formula; space group; case; functional; remark; result; lab value
wz-Al0.75Sc0.25N with a cation-site La concentration of 8.33%; -; (0001) film, -3% biaxial strain, one Al32Sc12La4N48 SQS, lowest-barrier unconstrained switching path found, 48 f.u.; HSE06 on r2SCAN+rVV10 geometries; -; computed electronic band gap (at the transition state) 3.68 eV; -
AlN (wurtzite), O content 12.5% of anion sites, compensating cation vacancies 4.17% of cation sites; -; stress-free Al46N42O6 supercell, lowest-barrier unconstrained polarization reversal pathway found in 48 f.u.; HSE06 on r2SCAN+rVV10 geometries; -; computed electronic band gap (at the transition state) 5.10 eV; -
Al0.83Sc0.17N (wurtzite), O content 6.25% of anion sites, compensating cation vacancies 2.08% of cation sites; -; fully relaxed, single Al39Sc8N45O3 SQS; HSE06 on r2SCAN+rVV10 geometries; this method missed its lab check; computed electronic band gap (counting any defect levels) 4.92 eV; -
wurtzite GaN with Zn on 8.33% of the cation sites and Ta on 4.17% of the cation sites; -; stress-free, one quasi-random Ga42Zn4Ta2N48 cell, lowest unconstrained path found for polarization reversal in 48 formula units; HSE06 on r2SCAN+rVV10 geometries; -; computed electronic band gap (at the transition state) 2.71 eV; -
ferroelectric perovskite cadmium titanate; Pna21; -; HSE06 on r2SCAN+rVV10 geometries; -; computed electronic band gap 3.96 eV; CdTiO3 (Pnma): band gap 2.8 eV (powder, diffuse reflectance)
Mg-doped antipolar orthorhombic Pbca HfO2 with 3.12% Mg on the cation sites and 1.56% charge-compensating O vacancies on the O sites; -; epitaxial constraint: polar phase (001), biaxial strain -3%, orientation of lowest energy for this phase, 1 SQS, Hf31MgO63; HSE06 on r2SCAN+rVV10 geometries; not checked against measurements; computed electronic band gap (counting any defect levels) 5.49 eV; -
perovskite modification of SrTiO3; -; (001) film clamped to the lattice of SrIrO3, space group Ima2; HSE06 on r2SCAN+rVV10 geometries; not checked against measurements; computed electronic band gap 3.62 eV; -
anatase TiO2 with 1 Sr for Ti and 1 O vacancy in 8 formula units; -; lowest arrangement found, stress-free, space group P1; HSE06 on r2SCAN+rVV10 geometries; "not checked against measurements; the anatase cell is probably only metastable; the anatase cell is partly reconstructed"; computed electronic band gap 4.14 eV; -